{"compound": "AlAuV2", "space_group": "I4/mmm", "system": "in the unit cell of Ta2AuAl", "method": "r²SCAN", "density of states within about 0.2 eV of the Fermi energy [states/eV per atom]": 0.896, "average v_F [10⁵ m/s]": 2.767, "G_VRH [GPa]": 43.93, "Hill Young's modulus E_H [GPa]": 112.1, "C11 [GPa]": 105.1, "C12 [GPa]": 81.54}
{"compound": "KBeP", "space_group": "P63/mmc", "method": "optPBE-vdW", "formation enthalpy [eV/atom]": -0.5}
{"compound": "PbGe9", "space_group": "I-4m2", "method": "r²SCAN", "density of states within about 0.2 eV of the Fermi energy [states/eV per atom]": 0.041}
{"compound": "Ga4AlP3Sb2", "space_group": "Imm2", "method": "DFT-LDA", "remark": "doubtful", "CBM effective mass [m₀]": 0.10}
{"compound": "Fe3AlN4", "space_group": "R3m", "system": "+2.4% biaxial strain in the (0001) plane", "method": "MACE-MPA-0 (machine-learned potential)", "E_strained − E_unstrained [meV/atom]": 10.38, "average in-plane normal stress (+ tensile, − compressive) [GPa]": 6.502}
{"compound": "PbGe2Br6", "space_group": "C2/m", "method": "rSCAN", "remark": "doubtful", "hole eff. mass (directional harmonic avg.) [m₀]": 1.085}
{"compound": "InZn4Cu5", "space_group": "P4/mmm", "system": "uniaxially strained by +1.6% along [110], zero transverse strain", "method": "MACE-MPA-0 (machine-learned potential)", "E_strained − E_unstrained [meV/atom]": 1.863, "σ (uniaxial, tension positive) [GPa]": 2.622}
{"compound": "CoZr4Si4", "space_group": "C2/m", "method": "vdW-DF2", "density of states within about 0.2 eV of the Fermi energy [states/eV per atom]": 0.414}
{"compound": "BiFePb2O6", "space_group": "Fm-3m", "method": "MACE-MPA-0 (machine-learned potential)", "remark": "without LO-TO splitting", "highest-frequency Γ mode without LO–TO splitting [1/cm]": 644}
{"compound": "PbHgSe2", "space_group": "P-3m1", "method": "PET-OMAD-S (machine-learned potential)", "ΔE (vs. P3m1 phase) [meV/atom]": 60.80}
{"compound": "Al2LuYO6", "space_group": "P-3m1", "method": "SCAN", "strong-absorption onset (α = 10 μm⁻¹) [eV]": 5.780, "R at 589 nm [%]": 9.988, "589 nm refractive index": 1.924, "589 nm extinction coefficient": 0.000, "193 nm refractive index": 2.433, "193 nm extinction coefficient": 0.359}
{"compound": "BiUTe", "space_group": "P4/nmm", "system": "+3% (001) biaxial strain", "method": "mBEEF", "density of states within about 0.2 eV of the Fermi energy [states/eV per atom]": 1.035, "electron spin polarization in an energy window around E_F [%]": 79.56, "maximum local spin moment [μB]": 2.729}
{"compound": "RuPrNaH6", "space_group": "P42/mmc", "method": "GAM", "magnetization M [Bohr magnetons per atom]": 0.2}
{"compound": "lanthanum diantimonide (LaSb2)", "space_group": "P4/nmm", "method": "MACE-MPA-0 (machine-learned potential)", "formation enthalpy [eV/atom]": -0.8, "experimental value": "LaSb2 (Cmce): formation enthalpy -276 kJ/mol, or -0.954 eV/atom (300 K, direct-reaction isoperibol calorimetry)"}
{"compound": "CaTiO3", "space_group": "Amm2", "method": "DD-r2SCANH", "theoretical smallest direct gap [eV]": 4.896, "experimental value": "CaTiO3 (orthorhombic perovskite, Pnma): smallest direct gap 3.5 eV (Gamma-Gamma, approximate)"}
{"compound": "GaCo3Ge2", "space_group": "P6/mmm", "method": "PBEsol+DMFT", "largest lasting magnetic moment of any d shell in the paramagnetic regime [μB]": 0.265, "instantaneous d-shell moment (maximum over sites) [μB]": 1.384, "quasiparticle mass enhancement 1/Z": 1.520}
{"compound": "Sn6NO", "space_group": "R-3", "method": "GGA-PBEsol", "crystal density [g/cm³]": 7.293, "mean nearest-neighbour distance [Å]": 2.426, "unit-cell parameter a [Å]": 5.801, "unit cell dimension c [Å]": 17.40, "mean bond length between the Sn site and its 2 nearest neighbours [Å]": 2.446}
{"compound": "Sb4S3", "space_group": "R-3m", "system": "-1% biaxial strain in the (0001) plane", "method": "BEEF-vdW", "E_strained − E_unstrained [meV/atom]": 1.081, "average in-plane normal stress (+ tensile, − compressive) [GPa]": -0.608}
{"compound": "SnNi7", "space_group": "P-6m2", "system": "-2.4% (0001) biaxial strain", "method": "r²SCAN", "volume [A^3/atom]": 11}
{"compound": "Cd2PbSeTe2", "space_group": "P3m1", "system": "under 1 GPa", "method": "SCAN+rVV10", "remark": "doubtful", "CBM effective mass [m₀]": 0.68}
{"compound": "CuBaSi2", "space_group": "Cmcm", "method": "GAM", "formation enthalpy [eV/atom]": 0.0}
{"compound": "Pb3ZnS2Te2", "space_group": "P3m1", "method": "GGA-PBEsol", "hole eff. mass (directional harmonic avg.) [m₀]": 0.570}
{"compound": "lead metastannate (PbSnO3)", "space_group": "C2/m", "system": "under 6 GPa", "method": "GGA-PBEsol", "volume [A^3/atom]": 14, "experimental value": "PbSnO3 (Fd-3m) at ambient pressure: volume 15.39 Å³/atom (diffraction)"}
{"compound": "Ti2InAl", "space_group": "P4/mmm", "system": "+0.8% biaxial strain in the (100) plane", "method": "HSE", "density of states within about 0.2 eV of the Fermi energy [states/eV per atom]": 0.543, "average v_F [10⁵ m/s]": 4.322, "E_strained − E_unstrained [meV/atom]": 1.603, "average in-plane normal stress (+ tensile, − compressive) [GPa]": 1.738}
{"compound": "PbInI3", "space_group": "Cmcm", "method": "GGA-PBEsol", "volume [A^3/atom]": 39}
{"compound": "Ni9Y2Mg", "space_group": "R3m", "system": "-1.5% (10-10) biaxial strain", "method": "SevenNet-0 (machine-learned potential)", "E_strained − E_unstrained [meV/atom]": 4.237, "average in-plane normal stress (+ tensile, − compressive) [GPa]": -3.300}
{"compound": "ZrNa2SeO6", "space_group": "R-3", "system": "+1% (0001) biaxial strain", "method": "HSE", "theoretical band gap [eV]": 3.7}
{"compound": "Bi2SrO4", "space_group": "C2/m", "system": "-3% (100) biaxial strain", "method": "MACE-MPA-0+D3(BJ) (machine-learned potential)", "E_strained − E_unstrained [meV/atom]": 9.018, "average in-plane normal stress (+ tensile, − compressive) [GPa]": -2.604}
{"compound": "C10H8Br2Cl2N2Pd", "space_group": "P-1", "system": "under 1 GPa", "method": "DFT-LDA", "remark": "doubtful", "CBM effective mass [m₀]": 6.38}
{"compound": "InCd4Ba2Si3", "space_group": "P-4m2", "method": "GGA-PBEsol", "remark": "without LO-TO splitting", "highest-frequency Γ mode without LO–TO splitting [1/cm]": 301}
{"compound": "FeRuLa2Si4", "space_group": "Amm2", "method": "PET-OMat-S (machine-learned potential)", "G_VRH [GPa]": 68.03, "Hill Young's modulus E_H [GPa]": 167.8, "ν (Hill average)": 0.233, "polycrystalline P-wave velocity [km/s]": 5.668, "polycrystalline transverse sound velocity [km/s]": 3.343, "Debye temperature from elastic constants [K]": 415.8}
{"compound": "Ru8Mn4SbAs3", "space_group": "Pm-3m", "system": "uniaxially strained by -2.25% along [001], zero transverse strain", "method": "GGA-PBEsol", "mean nearest-neighbour distance [Å]": 2.555, "minimum first-shell coordination distance d_min of Ru [Å]": 2.525, "largest Ru–ligand distance in the first coordination shell [Å]": 3.078}